Calculated properties

Compound  Symmetry  System  Method  Remark  Result  expt.
TiSiC2  P-4m2  +0.8% uniaxial strain along [100]  PET-OMAD-S (machine-learned potential)  -  directionally averaged lattice thermal conductivity κ$_L$ at 300 K 89.09 W/(m K); phonon thermal conductivity κ$_{ph}$ in the plane normal to c at 300 K 104.1 W/(m K); c-axis lattice thermal conductivity at 300 K 59.00 W/(m K); isotopically pure lattice thermal conductivity κ$_{pure}$ at 300 K, averaged over x, y and z 97.51 W/(m K)  -
BaSeI  #71  -  DFT-PBEsol  without LO-TO splitting  highest optical phonon frequency at Γ 280 1/cm  -
MgZnTe2  I-42d  -  DFT-HSE06  -  a 6.324 Å; lattice parameter c 12.54 Å; density 4.567 g/cm3; mean NN distance 2.702 Å; minimum first-shell distance around Zn 2.671 Å; distance from Zn to its farthest first-shell neighbor 2.671 Å  -
CaGa$_2$P$_2$O$_7$  #155  on the lattice of CaGa2As2O7  DFT-HSE06  -  mean NN distance 1.740 Å; average P-site bond length (3 nearest neighbors) 1.642 Å  -
Pd$_3$Zn  #221  +1.5% biaxial strain in the (001) plane, other dimensions held  HSE12  -  lowest q = 0 optical phonon frequency ν$_{opt}$ (minus sign if imaginary) 118.6 1/cm  -
CdO  #225  -2.25% biaxial strain in the (110) plane  mBEEF  -  volume per atom 13.1 A^3/atom  unstrained CdO (Fm-3m): volume = 12.94 Å³/atom (diffraction)
Li$_2$CdSnBr$_6$  #146  +1.5% biaxial strain in the (10-10) plane, other dimensions held  DFT-r2SCAN  -  theoretical bandgap energy 2.77 eV  -
Hg$_6$S$_3$SeTe$_2$  #156  -  PET-OMAD-S (machine-learned potential)  -  single-crystal elastic constant C44 11.40 GPa; Hill-averaged Poisson ratio 0.376; longitudinal sound speed in the polycrystalline material 2.886 km s⁻¹; speed of sound (shear waves, polycrystal) 1.286 km s⁻¹; Debye temperature derived from elastic moduli 140.9 K  -